{"formula": "Ba3Ga3Si2NbO14", "sg": "P321", "xc": "HSE06", "calculated largest gap near EF [eV]": 5.252, "calculated energy gap between occupied and unoccupied states [eV]": 5.252}
{"formula": "chalcopyrite-type CuPN2", "case": "substitutional Te impurity at the P site, site fraction 1/8", "xc": "HSE06", "remark": "doubtful", "calculated largest gap near EF [eV]": 1.011}
{"formula": "GeSi8C", "sg": "Cm", "case": "Sn substituting for Si (site 5 of 8), 3.12% Sn", "xc": "HISS+SOC", "remark": "doubtful: the cell isn't fully relaxed", "calculated largest gap near EF [eV]": 0.615, "calculated energy gap between occupied and unoccupied states [eV]": 0.615}
{"formula": "monoclinic NaNiSO4F", "sg": "No. 15", "xc": "r²SCAN+rVV10", "remark": "not the ground state", "calculated largest gap near EF [eV]": 2.770, "calculated energy gap between occupied and unoccupied states [eV]": 2.770}
{"formula": "monoclinic Sc3In3Ga2N8", "sg": "No. 8", "case": "neutral In-on-Ga antisite (5-fold site), 48-atom supercell", "xc": "PBEsol", "calculated largest gap near EF [eV]": 1.275, "calculated energy gap between occupied and unoccupied states [eV]": 1.275}
{"formula": "P2S5", "sg": "C2/c", "case": "Si substituting for P, 1 in 8", "xc": "r²SCAN+D3(BJ)-ATM", "calculated largest gap near EF [eV]": 0.622, "calculated energy gap between occupied and unoccupied states [eV]": 0.607}
{"formula": "chalcopyrite ZnGeP2", "sg": "No. 122", "case": "substitutional Nb impurity at the Ge site, site fraction 1/8", "xc": "HSE06", "remark": "doubtful", "calculated largest gap near EF [eV]": 0.871, "measured": "undoped ZnGeP2 (I-42d): band gap = 2.2 eV"}
{"formula": "Cd3Hg3S4Se2", "sg": "P3m1", "case": "P substituting for Se (next to 4 Cd), 1 in 6", "xc": "HSE06", "calculated largest gap near EF [eV]": 0.461, "calculated energy gap between occupied and unoccupied states [eV]": 0.000}
{"formula": "orthorhombic Ca2AsH", "sg": "No. 63", "xc": "HSE06", "calculated largest gap near EF [eV]": 1.796, "calculated energy gap between occupied and unoccupied states [eV]": 1.796}
{"formula": "tetragonal Ge3N4", "sg": "No. 141", "case": "substitutional Bi impurity at the Ge site (4-fold site), site fraction 1/12", "xc": "HSE06", "remark": "doubtful", "calculated largest gap near EF [eV]": 1.075, "cell spin magnetic moment [μB]": 0.000, "max. atomic spin moment ms [μB]": 0.000}
{"formula": "monoclinic In8Te3Se4S", "sg": "No. 6", "case": "neutral S-on-Te antisite (site 1 of 3), 32-atom supercell", "xc": "PBEsol0+SOC", "calculated largest gap near EF [eV]": 1.470, "calculated energy gap between occupied and unoccupied states [eV]": 1.470}
{"formula": "monoclinic Cu2ZnSiSe3Te", "sg": "No. 8", "case": "neutral Se vacancy (site 1 of 2), 32-atom supercell", "xc": "HSE06", "calculated largest gap near EF [eV]": 1.343, "calculated energy gap between occupied and unoccupied states [eV]": 1.343}
{"formula": "orthorhombic SiO2", "sg": "No. 51", "case": "substitutional N impurity at the O site (site 2 of 4), site fraction 1/24", "xc": "HSE06", "calculated largest gap near EF [eV]": 3.425, "calculated energy gap between occupied and unoccupied states [eV]": 2.872, "cell spin magnetic moment [μB]": 1, "max. atomic spin moment ms [μB]": 0.610, "measured": "undoped SiO2 (phase not stated): band gap = 9.0 eV (300 K)"}
{"formula": "rhombohedral LiSc2BiO6", "sg": "No. 146", "xc": "HISS", "calculated largest gap near EF [eV]": 4.694, "calculated energy gap between occupied and unoccupied states [eV]": 4.694, "GH [GPa]": 66.23, "Hill-averaged Young's modulus [GPa]": 167.5, "elastic constant C11 [GPa]": 237.7, "elastic constant C12 [GPa]": 99.90}
{"formula": "triclinic InZnBr3", "sg": "No. 1", "xc": "HSE06", "calculated largest gap near EF [eV]": 3.447, "calculated energy gap between occupied and unoccupied states [eV]": 3.447}
{"formula": "α-SrSiO3", "case": "substitutional In impurity at the Sr site (site 2 of 2), site fraction 1/6", "xc": "DD-RSH-CAM", "remark": "doubtful", "calculated largest gap near EF [eV]": 3.542}
{"formula": "rhombohedral BSiPN4", "sg": "No. 146", "case": "neutral N vacancy (3-fold site), 56-atom supercell", "xc": "BLYP", "remark": "doubtful", "calculated largest gap near EF [eV]": 1.727}
{"formula": "Cs3Cl2Br", "sg": "P-3m1", "case": "Se substituting for Br, 1 in 4", "xc": "PBEsol", "calculated largest gap near EF [eV]": 3.347, "calculated energy gap between occupied and unoccupied states [eV]": 0.000}
{"formula": "stannite Cu2HgSiTe4", "sg": "I-42m", "case": "Sb substituting for Te, 1 in 16", "xc": "HSE06", "calculated largest gap near EF [eV]": 0.551, "calculated energy gap between occupied and unoccupied states [eV]": 0.000}
{"formula": "BaHfP2O8", "sg": "C2/m", "case": "As substituting for P, 1 in 6", "xc": "HSE06", "calculated largest gap near EF [eV]": 6.763, "calculated energy gap between occupied and unoccupied states [eV]": 6.763}
{"formula": "monoclinic Cd3Hg2ZnSe6", "sg": "No. 6", "case": "substitutional Al impurity at the Hg site (site 2 of 2), site fraction 1/4", "xc": "r2SCAN", "calculated largest gap near EF [eV]": 0.532, "calculated energy gap between occupied and unoccupied states [eV]": 0.000}
{"formula": "monoclinic ordered Ga0.25Al0.75Sb", "sg": "No. 9", "xc": "HSE06", "calculated largest gap near EF [eV]": 1.629, "calculated energy gap between occupied and unoccupied states [eV]": 1.629}
{"formula": "NaAlPb2O6", "sg": "R3", "case": "neutral Na-on-Al antisite, 40-atom cell", "xc": "HSE06", "remark": "doubtful", "calculated largest gap near EF [eV]": 1.623}
{"formula": "orthorhombic AgCuS", "sg": "No. 63", "case": "substitutional Mg impurity at the Cu site, dopant: Mg, 12.5%", "xc": "r2SCAN", "calculated largest gap near EF [eV]": 0.210, "calculated energy gap between occupied and unoccupied states [eV]": 0.000, "measured": "undoped AgCuS (room-temperature orthorhombic (beta), Cmc21): band gap = 0.9 eV (optical diffuse reflectance)"}
{"formula": "monoclinic InGaAl4As6", "sg": "No. 6", "case": "neutral Ga-on-As antisite (site 5 of 6), 24-atom supercell", "xc": "HSE06", "remark": "doubtful: the moment doesn't fit the electron count, so bands are partly filled on this k-mesh", "calculated largest gap near EF [eV]": 0.605, "calculated energy gap between occupied and unoccupied states [eV]": 0.000, "cell spin magnetic moment [μB]": 0.501, "max. atomic spin moment ms [μB]": 0.108}
{"formula": "tetragonal Cs2Ca2PAs", "sg": "No. 99", "case": "substitutional Bi impurity at the P site, dopant: Bi, 12.5%", "xc": "HSE06", "calculated largest gap near EF [eV]": 2.146, "calculated energy gap between occupied and unoccupied states [eV]": 2.146}
{"formula": "monoclinic Tl3In2I5", "sg": "No. 12", "case": "neutral native I interstitial, 30-atom supercell", "xc": "r²SCAN+rVV10", "calculated largest gap near EF [eV]": 1.812, "calculated energy gap between occupied and unoccupied states [eV]": 0.000}
{"formula": "SiAs2", "case": "neutral As vacancy (site 3 of 4) in a sheet, 48-atom supercell", "xc": "HSE06", "calculated largest gap near EF [eV]": 0.669, "calculated energy gap between occupied and unoccupied states [eV]": 0.623, "cell spin magnetic moment [μB]": 1, "max. atomic spin moment ms [μB]": 0.206}
{"formula": "chalcopyrite ZnGeAs2", "case": "substitutional Se impurity at the Ge site, site fraction 1/8", "xc": "HSE06", "calculated largest gap near EF [eV]": 0.316, "calculated energy gap between occupied and unoccupied states [eV]": 0.316, "measured": "undoped ZnGeAs2 (chalcopyrite, I-42d): band gap = 1.15 eV (at Γ)"}
{"formula": "orthorhombic Cd3Se2Te", "sg": "No. 44", "case": "substitutional S impurity at the Se site, site fraction 1/10", "xc": "DD-RSH-CAM+SOC", "calculated largest gap near EF [eV]": 1.468, "calculated energy gap between occupied and unoccupied states [eV]": 1.468}
{"formula": "Al6PAs4Sb", "sg": "Pm", "case": "Te substituting for Sb, 1 in 4", "xc": "AM05", "calculated largest gap near EF [eV]": 1.069, "calculated energy gap between occupied and unoccupied states [eV]": 0.000}
{"formula": "cubic Rb2MnI6", "sg": "No. 225", "case": "neutral native Rb interstitial, 36-atom supercell", "xc": "HISS", "calculated largest gap near EF [eV]": 2.874, "cell spin magnetic moment [μB]": 13, "max. atomic spin moment ms [μB]": 4.321}